Simulation summary

ordered In0.375Ga0.125Al0.5N in P3m1, neutral native gallium interstitial (Ga_i), 48-atom cell
functional: HSE06
calculated largest energy gap near the Fermi level: 0.452 eV
calculated occupied-unoccupied gap: 0.000 eV

α-AgGaO2 in R-3m, Br substituting for O, 1 in 14
functional: LDA
calculated largest energy gap near the Fermi level: 0.363 eV
calculated occupied-unoccupied gap: 0.000 eV
experimental value: undoped AgGaO2 (3-layer polytype, R-3m): band gap 2.5 eV (powder, diffuse reflectance)

La2AgP2O in C2/m, cadmium substituting for silver (Cd_Ag), 1 in 6
functional: HSE06
calculated largest energy gap near the Fermi level: 0.522 eV
calculated occupied-unoccupied gap: 0.000 eV

AuSbTe in C2/c, phosphorus substituting for tellurium (P_Te), 1 in 12
functional: HSE06
calculated largest energy gap near the Fermi level: 0.565 eV
calculated occupied-unoccupied gap: 0.000 eV

LaLuCu2O2Se2 in P4mm, neutral lanthanum vacancy (V_La), 32-atom cell
functional: HSE06
calculated largest energy gap near the Fermi level: 1.935 eV
calculated occupied-unoccupied gap: 0.000 eV

Ba2InTaO6 in Fm-3m, strontium substituting for barium (Sr_Ba), 1 in 8
functional: DD-PBE0
calculated largest energy gap near the Fermi level: 6.542 eV
calculated occupied-unoccupied gap: 6.542 eV

ordered Rb1.5K0.5AuSb in Pm, cesium substituting for rubidium (Cs_Rb) (site 1 of 3), 1 in 12
functional: r²SCAN
calculated largest energy gap near the Fermi level: 1.252 eV
calculated occupied-unoccupied gap: 1.252 eV

PdSe2O5 in C2/c, Cu substituting for Pd, 1 in 4
functional: DSH
calculated largest energy gap near the Fermi level: 4.839 eV
calculated occupied-unoccupied gap: 4.839 eV
total spin magnetic moment of the cell: 1 Bohr magnetons
maximum site-projected spin moment: 0.878 Bohr magnetons

ordered Ga0.5Al0.5Te0.5Se0.5 in P3m1
functional: rVV10
calculated largest energy gap near the Fermi level: 0.309 eV
calculated occupied-unoccupied gap: 0.309 eV

BaZrO3 in Imma, tantalum substituting for zirconium (Ta_Zr), 1 in 8
functional: HSE06
calculated largest energy gap near the Fermi level: 4.492 eV
calculated occupied-unoccupied gap: 0.000 eV
experimental value: undoped BaZrO3 (Pm-3m): band gap 5.02 eV (powder, diffuse reflectance)

YInGeS4 in P21
functional: HSE06
calculated largest energy gap near the Fermi level: 2.422 eV
calculated occupied-unoccupied gap: 2.422 eV

monoclinic Sc2O3, lead substituting for scandium (Pb_Sc) (site 3 of 3), 1 in 12
functional: HSE06
remark: doubtful: a hybrid seldom loses a moment, so this one has probably kept a false state from its start
calculated largest energy gap near the Fermi level: 2.394 eV
calculated occupied-unoccupied gap: 0.000 eV
total spin magnetic moment of the cell: 0.000 Bohr magnetons
maximum site-projected spin moment: 0.000 Bohr magnetons
experimental value: undoped Sc2O3 (bixbyite, Ia-3): band gap 6.3 eV

GeI2 in R-3m, neutral native iodine interstitial (I_i), 36-atom cell
functional: HSE06
calculated largest energy gap near the Fermi level: 1.076 eV
calculated occupied-unoccupied gap: 0.666 eV
total spin magnetic moment of the cell: 1 Bohr magnetons
maximum site-projected spin moment: 0.455 Bohr magnetons
experimental value: undoped GeI2 (P-3m1): band gap 2.59 eV (optical measurement)

K2NiF4-type Ba2SnO4, carbon substituting for oxygen (C_O) (next to 1 Sn), 12.5% C
functional: HSE06
calculated largest energy gap near the Fermi level: 1.710 eV
calculated occupied-unoccupied gap: 1.710 eV
total spin magnetic moment of the cell: 2 Bohr magnetons
maximum site-projected spin moment: 1.210 Bohr magnetons

monazite-type LaVO4, gadolinium substituting for vanadium (Gd_V), 1 in 4
functional: r²SCAN
calculated largest energy gap near the Fermi level: 1.286 eV
calculated occupied-unoccupied gap: 0.946 eV
experimental value: LaVO4 (P21/c): optical gap 3.4 eV (roughly, from a Tauc plot that assumes an indirect gap, at room temperature, by diffuse reflectance, on a polycrystal)

MgLa2VO6 in R-3, neutral magnesium-on-lanthanum antisite (Mg_La), 30-atom cell
functional: HISS
remark: doubtful
calculated largest energy gap near the Fermi level: 3.073 eV

LaTaN2O in Pmc21, P substituting for N (4-fold site), 1 in 16
functional: GGA-PBEsol
calculated largest energy gap near the Fermi level: 0.682 eV
calculated occupied-unoccupied gap: 0.682 eV
experimental value: undoped LaTaN2O (perovskite): optical gap 2.0 eV (powder, 298 K, diffuse reflectance onset)

ordered Sc0.875Al0.125N in Pmmm
functional: HSE06
calculated largest energy gap near the Fermi level: 1.076 eV
calculated occupied-unoccupied gap: 1.076 eV

KGeO6I in P312
functional: HSE06
calculated largest energy gap near the Fermi level: 4.637 eV
calculated occupied-unoccupied gap: 4.637 eV

PdGeS in Pca21, arsenic substituting for germanium (As_Ge), 1 in 8
functional: HSE06
calculated largest energy gap near the Fermi level: 0.335 eV
calculated occupied-unoccupied gap: 0.000 eV

NaZn7O8 in Fmm2, close pair
functional: HSE06
calculated largest energy gap near the Fermi level: 2.719 eV
calculated occupied-unoccupied gap: 0.000 eV

Bi2O2Te in I4/mmm
functional: r2SCANh
calculated largest energy gap near the Fermi level: 0.493 eV
calculated occupied-unoccupied gap: 0.493 eV

beta-Sr2SiO4 in P21/c, Ru substituting for Sr (17-fold site), 1 in 8
functional: PBE0
calculated largest energy gap near the Fermi level: 3.491 eV
calculated occupied-unoccupied gap: 3.491 eV
total spin magnetic moment of the cell: 4 Bohr magnetons
maximum site-projected spin moment: 3.332 Bohr magnetons

TlIn4I5 in C2/m, mercury substituting for indium (Hg_In) (site 2 of 2), 1 in 12
functional: HSE06
calculated largest energy gap near the Fermi level: 1.630 eV
calculated occupied-unoccupied gap: 0.000 eV